Simulation summary

When Ni3Pt3Fe2 (space group #99) (under biaxial strain of +2% in the (001) plane) is calculated with PET-OMat-S (machine-learned potential), the volume is 13 Å3/atom. We ran DFT (r2SCAN) on BiNa (space group #123) and found that its volume is 28 Å3/atom. We ran MACE-MPA-0 (machine-learned potential) on TaInSe4 (space group #65) and found that its volume is 26 Å3/atom. We ran PET-OMat-S (machine-learned potential) on InGe (space group #119) and found that its volume is 23 Å3/atom. We ran PET-OMAD-S (machine-learned potential) on Ti3HfSi2Ge2 (space group #6) (uniaxial [100] strain of -1%) and found that its volume is 16 Å3/atom. We ran DFT (PBE) on CoAs2 (cobalt diarsenide) (space group #58) and found that its volume is 16 Å3/atom. Experiment gives CoAs2 (P21/c) a volume of 15.42 Å³/atom (diffraction). We ran PET-MAD-S 1.6 (machine-learned potential) on Mo3WN4 (space group #186) (under biaxial strain of -2% in the (0001) plane) and found that its volume is 10 Å3/atom. We ran DFT (PBEsol) on WZrO5 (space group #107) and found that its volume is 19 Å3/atom. We ran DFT (r2SCAN) on AlGa2Sb3 (space group #8) (Imm2-ordered) and found that its volume is 29 Å3/atom. We ran PET-MAD-S 1.6 (machine-learned potential) on MgCd2ZnS4 (space group P3m1) and found that its volume is 23 Å3/atom. When Co6TiSiGe5 (space group P6mm) is calculated with PET-OMat-S (machine-learned potential), the volume is 13 Å3/atom. We ran PBE+U on MnZnNa2F7 (space group #74) and found that its volume is 13 Å3/atom.